GGA-PBEsol run on Ga2La3Ni4 in C2/m finished: mean atomic volume = 18.9 Å³ per atom; vs measured: volume 19.89 Å³/atom (diffraction)
r²SCAN run on GeRuSi in P4/nmm, (001) surface, 5.4 Å film finished: electron work function = 4.95 eV
HSE run on CoRu3Si5W in P4mm, (110) surface, 4.1 Å film finished: electron work function = 4.89 eV
BEEF-vdW run on MnSb2 (manganese diantimonide) in Pa-3 finished: magnetization M = 1.02 μ_B/atom
PBEsol+DMFT run on Ru2IrRhCo in C2/c finished: maximum PM-phase persistent d-shell moment = 0.484 Bohr magnetons, largest instantaneous d-electron local moment = 1.581 Bohr magnetons, quasiparticle mass enhancement factor m*/m_b = 1.392
MS-B86bl run on Ag3TeS3 in P21/m finished: mean atomic volume = 23.9 Å³ per atom
HISS run on Cu7Ni2 in P-31m, neutral vacant Cu site (next to 10 Cu and 2 Ni), 27-atom cell finished: density of states within about 0.4 eV of the Fermi energy = 0.292 states/eV per atom
r²SCAN+SOC run on ordered Hf0.5Ti0.5Zr4In in C2/m finished: density of states within about 0.4 eV of the Fermi energy = 1.134 states/eV per atom, formation energy referenced to the Cmmm phases of HfZr4In and TiZr4In = 2.097 meV/atom